DFT results

DD-RSH-CAM with spin-orbit coupling predicts that orthorhombic SnCaO₃ has a computed energy band gap of 5.49 eV. Experiment gives it an optical gap of 4.44 eV (perovskite). r2SCAN predicts that trigonal Ti₄AlN₅ [P3m1] has a computed energy band gap of 0.00 eV. r²SCAN+rVV10 gives orthorhombic LiSi₃As₃ [Pbam] a computed energy band gap of 1.40 eV. r²SCAN+rVV10 gives K3BaCoHf4O12 [P3m1] a computed energy band gap of 2.20 eV. r²SCAN+rVV10 predicts that orthorhombic InNb₄Zr₂ [Cmmm] has a computed energy band gap of 0.00 eV. r²SCAN+D4 gives trigonal MoSeS [P-3m1] a computed energy band gap of 0.87 eV. As measured, MoSeS (P3m1) has a band gap of 1.96 eV (film, 1 layer, 13 K, scanning tunnelling spectroscopy). r2SCAN gives hexagonal AgBa₅P₃ [P6₃/mcm] a computed energy band gap of 0.95 eV. HSE06 gives Ca2AlTaO6 [P21/c] a computed energy band gap of 5.88 eV. TASK gives LiCu2Si3P3S3 [P31] a computed energy band gap of 1.01 eV. HSE06 predicts that monoclinic Fe₂Ca₂N₃ [C2/m] has a computed energy band gap of 1.40 eV. r2SCAN gives BC2P [I-42d] a computed energy band gap of 1.81 eV. BEEF-vdW gives orthorhombic Ga₂Sc [Cmcm] a computed energy band gap of 0.00 eV. r²SCAN+U gives cubic Cr₂CaO₄ [Fd-3m] a computed energy band gap of 2.83 eV. r2SCAN gives koechlinite (MoBi₂O₆) a computed energy band gap of 2.39 eV. As measured, it has a band gap of 2.7 eV (approximate value). HSEsol gives monoclinic Rh₂SiAsPTe [P2₁] a computed energy band gap of 0.99 eV. r2SCAN predicts that monoclinic GdSiBO₅ [P2₁/c] has a computed energy band gap of 4.82 eV.